Computed values

* In3O4I (space group P4/mmm): MACE-MPA-0 (machine-learned potential) formation enthalpy -1.27 eV per atom
* Ti4CdAlC2 (space group P-6m2): MACE-MPA-0 (machine-learned potential) shear modulus (VRH average) 70.83 GPa, E<sub>Hill</sub> 178.4 GPa, elastic stiffness constant C<sub>11</sub> 239.9 GPa, elastic stiffness constant C<sub>12</sub> 94.35 GPa, elastic stiffness constant C<sub>13</sub> 61.60 GPa, elastic stiffness constant C<sub>33</sub> 205.7 GPa
* intermetallic PdAu (space group I4/mmm): SevenNet-l3i5 (machine-learned potential) V/N 16.7 Å^3/atom
* zirconium titanium tin sulfide ZrTiSn<sub>2</sub>S<sub>8</sub>, atomically thin sheet, +1.5% in-plane biaxial strain: DFT-PBE hole effective mass m<sub>h</sub>* harmonically averaged over directions 0.713 m₀, strain energy 4.111 meV per atom, mean normal membrane stress (tension positive) 1.095 N/m
* LuSbAs (space group C2), +3% strain along [010], no Poisson relaxation: RPBE DOS within ~0.4 eV of E<sub>F</sub> 0.298 states/eV per atom
* cubic perovskite YAlO<sub>3</sub> (space group Pm-3m): HSE06@PBE theoretical minimum direct energy gap 5.378 eV
* zirconium carbide Zr<sub>3</sub>C (space group P6<sub>3</sub>22): DFT-PBE V/N 19.1 Å^3/atom
* GeSi<sub>5</sub> (space group Pm), sheared by +2.4% between the [010] and [001] axes: DFT-PBE electron band mass 0.37 m₀
* intermetallic AgCuNiSn (space group Pmn2<sub>1</sub>): rev-vdW-DF2 formation enthalpy -0.01 eV per atom
* potassium silver cobalt oxide K<sub>2</sub>Ag<sub>4</sub>Co<sub>2</sub>O<sub>5</sub> (space group P2<sub>1</sub>/c): PBE+U V/N 17.8 Å^3/atom
* InAlPAs (space group Pmm2): PET-MAD-S 1.6 (machine-learned potential) θ<sub>D</sub> from elastic constants 326.6 K
* calcium iron oxide Ca<sub>3</sub>Fe<sub>2</sub>O<sub>5</sub> (space group Immm): DFT-r2SCAN largest atomic spin magnetic moment 3.530 μB
* KFeF3 (space group Pm-3m): DFT-PBEsol magnetic moment 0.80 Bohr magnetons per atom
* Hf<sub>2</sub>SnGeO<sub>8</sub> (space group Immm), at 10 GPa: MACE-MPA-0 (machine-learned potential) V/N 11.4 Å^3/atom
* wurtzite InSb (space group P6<sub>3</sub>mc), (0001) in-plane biaxial strain of +1.6%: DFT-PBE V/N 37.4 Å^3/atom; vs experimental value: unstrained InSb (F-43m): volume = 33.85 Å³/atom (diffraction)
* indium gallium aluminum phosphide In<sub>2</sub>GaAlP<sub>4</sub> (space group R3m), at 1 GPa: DFT-PBEsol theoretical band gap 0.86 eV; vs experimental value: Al0.25Ga0.25In0.5P (alloy, F-43m) at ambient pressure: band gap = 2.25 eV (disordered alloy, at direct-indirect crossover composition)